Calculations on RhPt<sub>4</sub>Ga<sub>2</sub>Si (Pbam) with PBE yield a cell volume per atom of 14.9 Å3/atom.
With HSE06, we obtain for KLiPO<sub>3</sub>F (P6<sub>3</sub>) a cell volume per atom of 14.8 Å3/atom.
With r²SCAN, we obtain for Sr<sub>2</sub>GaSbO<sub>6</sub> (C2/m) a cell volume per atom of 12.2 Å3/atom.
With HSE06+D3, we obtain for KLiPbO<sub>2</sub> (C2/m) a cell volume per atom of 16.5 Å3/atom.
Calculations on Ge<sub>2</sub>ClF<sub>7</sub> (R3m) with r2SCAN+D4 yield a cell volume per atom of 18.2 Å3/atom.
With r²SCAN, we obtain for AgGdCuI<sub>5</sub> (Cc) a cell volume per atom of 37.0 Å3/atom.
With PBE, we obtain for UCoC<sub>2</sub> (P4/nmm) a cell volume per atom of 11.0 Å3/atom.
Calculations on HgBe<sub>3</sub>Te<sub>4</sub> (I-42m) with HSE06 yield a cell volume per atom of 25.1 Å3/atom.
Calculations on K<sub>2</sub>Cu<sub>4</sub>S<sub>3</sub> (P6<sub>3</sub>/mcm) with r2SCAN+rVV10 yield a cell volume per atom of 21.7 Å3/atom.
Calculations on GaSCl (Pmn2<sub>1</sub>) with PBE yield a cell volume per atom of 30.0 Å3/atom.
With r²SCAN, we obtain for Sr3LaN6 (R3c) a cell volume per atom of 15.5 Å3/atom.
With r2SCAN+rVV10, we obtain for Bi2CuO2I3 (P21/m) a cell volume per atom of 25.7 Å3/atom.
Calculations on Nb3VS6 (P6322) with r2SCAN+rVV10 yield a cell volume per atom of 17.6 Å3/atom.
Calculations on Ac2Ni2Sn (Immm) with r²SCAN yield a cell volume per atom of 24.4 Å3/atom.
With PBE, we obtain for B2 HfIr (Pm-3m) a cell volume per atom of 17.8 Å3/atom.
With r²SCAN, we obtain for ScMoO<sub>4</sub> (I4<sub>1</sub>/a) a cell volume per atom of 10.9 Å3/atom.
Calculations on wolframite indium tantalate with HSE06 yield a cell volume per atom of 12.1 Å3/atom. Measurements on it find a volume of 11.98 Å³/atom (diffraction).
Calculations on KCr<sub>2</sub>O<sub>4</sub> (P2<sub>1</sub>/m) with PBE yield a cell volume per atom of 13.6 Å3/atom.
Calculations on Ba<sub>4</sub>LaBiSe<sub>4</sub> (P4/nmm) with PBE yield a cell volume per atom of 36.9 Å3/atom.
With HSE06, we obtain for KPdF3 (Pm-3m) a cell volume per atom of 15.8 Å3/atom.
Calculations on Li<sub>2</sub>CuN (P6<sub>3</sub>/mmc) with HSE06 yield a cell volume per atom of 10.7 Å3/atom.
Calculations on WNF<sub>3</sub> (Imm2) with r2SCAN+U+rVV10 yield a cell volume per atom of 13.0 Å3/atom.
With r²SCAN, we obtain for ordered TiGa<sub>0.5</sub>Al<sub>0.5</sub> (P4/mmm) a cell volume per atom of 15.7 Å3/atom.
With r²SCAN, we obtain for Li<sub>2</sub>PdBi<sub>2</sub> (P2<sub>1</sub>/c) a cell volume per atom of 23.6 Å3/atom.
With r²SCAN, we obtain for Cs2TcI6 (Fm-3m) a cell volume per atom of 43.7 Å3/atom.
With r²SCAN, we obtain for BeZrN2 (Pnma) a cell volume per atom of 10.5 Å3/atom.
Calculations on SrNiSi (P6<sub>3</sub>/mmc) with r²SCAN yield a cell volume per atom of 21.5 Å3/atom.
With r2SCAN+U, we obtain for LiFeF<sub>4</sub> (P3<sub>1</sub>21) a cell volume per atom of 14.6 Å3/atom.
With r²SCAN, we obtain for TaCoGa<sub>8</sub> (Pm-3m) a cell volume per atom of 18.6 Å3/atom.
With r2SCAN+U, we obtain for dittmarite-type KNiPO<sub>4</sub>·H<sub>2</sub>O a cell volume per atom of 10.8 Å3/atom.
Calculations on NiPdPt (Imm2) with PBE yield a cell volume per atom of 14.1 Å3/atom.
Calculations on CaAuSn (Pnma) with r²SCAN yield a cell volume per atom of 23.9 Å3/atom.